Simulation summary

Within PBEsol, RuN4 (P-1) is found to have a formation energy of 0.4 eV/atom.
Within PBEsol, Zn<sub>6</sub>S<sub>3</sub>SeTe<sub>2</sub> (No. 8) is found to have a density of 5.069 g/cm³, a mean distance to the nearest neighbour of 2.391 Å, a lattice constant a of 14.78 Å, a lattice constant b of 3.990 Å, a lattice constant c of 9.503 Å and a β of the conventional cell of 105.9 °.
WMn<sub>2</sub>Zn (No. 123) was studied in PBEsol, where its bulk modulus equals 214 GPa.
Within PBEsol, TiPdNiAl (No. 187) (+2% biaxial strain in the (10-10) plane, other dimensions held) is found to have a density of states within about 0.2 eV of the Fermi level of 0.762 states/eV per atom, an energy relative to the unstrained cell of 12.36 meV/atom and a mean in-plane stress, positive in tension of 6.816 GPa.
Within PET-MAD-S 1.6 (machine-learned potential), Li<sub>2</sub>PbF<sub>6</sub> (lithium hexafluoroplumbate) (No. 146) (remark: without LO-TO splitting) is found to have a highest zone-center phonon frequency of 526 cm-1.
Within r²SCAN+rVV10, HfRuIn<sub>5</sub> (No. 123) is found to have a formation energy of -0.2 eV/atom.
Within PBEsol, TiRhPdGa (No. 216) (on the lattice of MnRhPdGa) is found to have a density of states within about 0.2 eV of the Fermi level of 0.856 states/eV per atom, a mean Fermi velocity of 2.694 10⁵ m/s, an elastic constant C11 of 193.8 GPa, an elastic constant C12 of 255.7 GPa and an elastic constant C44 of 92.57 GPa.
L12 UTl<sub>3</sub> was studied in MACE-MPA-0 (machine-learned potential), where its volume equals 27 Å³/atom. In experiments on it, the volume is 25.76 Å³/atom (diffraction).
Within MS-PBEl, Y<sub>2</sub>Co<sub>5</sub>P<sub>2</sub> (No. 123) is found to have a density of states within about 0.2 eV of the Fermi level of 0.339 states/eV per atom, a spin polarisation near the Fermi level of 1.42 % and a largest spin moment on one atom of 1.268 μB.
Mo<sub>2</sub>NbSnS<sub>8</sub> (No. 38) was studied in r²SCAN+D3(BJ), where its density of states within about 0.4 eV of the Fermi level equals 0.374 states/eV per atom.
ordered Mg<sub>0.25</sub>Cd<sub>0.75</sub>O (No. 65) (Immm order) was studied in r2SCAN, where its formation energy equals -1.6 eV/atom.
Cs<sub>4</sub>Ag<sub>2</sub>AsSb (No. 38) was studied in r2SCAN, where its volume equals 40 Å³/atom.
LaRuPbSi (No. 11) (+1% uniaxial strain along [010]) was studied in mTASK, where its density of states within about 0.2 eV of the Fermi level equals 0.329 states/eV per atom.
HgZn<sub>2</sub>Cd<sub>2</sub>STe<sub>4</sub> (No. 1) (P1 order with 67% unlike pairs) was studied in PBEsol, where its volume equals 29 Å³/atom.
MnCoPt6 (P4mm) was studied in PBEsol+DMFT, where its computed band gap equals 0.0 eV.
La<sub>4</sub>NiPt<sub>3</sub>Sn<sub>2</sub> (No. 8) was studied in LDA (VWN), where its computed band gap equals 0.0 eV.
MoRh2Pt (Pmm2) (+2.25% uniaxial strain along [010], other dimensions held) was studied in PBEsol, where its computed band gap equals 0.0 eV.
Within PBEsol, NaSr<sub>3</sub>Ta<sub>2</sub>O<sub>9</sub> (No. 164) is found to have a formation energy of -2.8 eV/atom.
Within PET-OMat-S+D3(BJ) (machine-learned potential), C<sub>2</sub>F<sub>6</sub>Se (No. 11) is found to have a volume of 16 Å³/atom.
beta-oxygen (O) was studied in HSEsol, where its largest spin moment on one atom equals 0.830 μB.
YbNiAs (No. 189) (at 6 GPa) was studied in r2SCAN, where its density of states within about 0.2 eV of the Fermi level equals 0.503 states/eV per atom.
C<sub>5</sub>H<sub>12</sub>Cl<sub>2</sub>N<sub>4</sub>OZn (No. 2) (at 1.5 GPa) was studied in HSE06+D3(BJ), where its computed band gap equals 5.7 eV.
WO<sub>2</sub> (tungsten dioxide) (No. 160) was studied in r²SCAN+D3(BJ) (remark: doubtful: two programs disagree under rev-vdW-DF2), where its lattice constant c equals 14.93 Å.
Within PET-OMAD-S (machine-learned potential), LiNbS<sub>3</sub> (No. 38) is found to have a lowest optical phonon at the zone centre (negative if imaginary) of -129.4 cm⁻¹.